How well do first-principles methods describe Tb9Sb5O5 (P4/n)?

Volume. In the lab it is 22.62 Å³/atom (296 K, diffraction). Calculations give 22.82 Å³/atom with r²SCAN.